First-principles data

Crystal; Space group; measured; Method; Average volume per atom [Å^3/atom]
CuGaO2; Pna21; volume = 11.90 Å³/atom (293 K, diffraction); r2SCAN; 11.9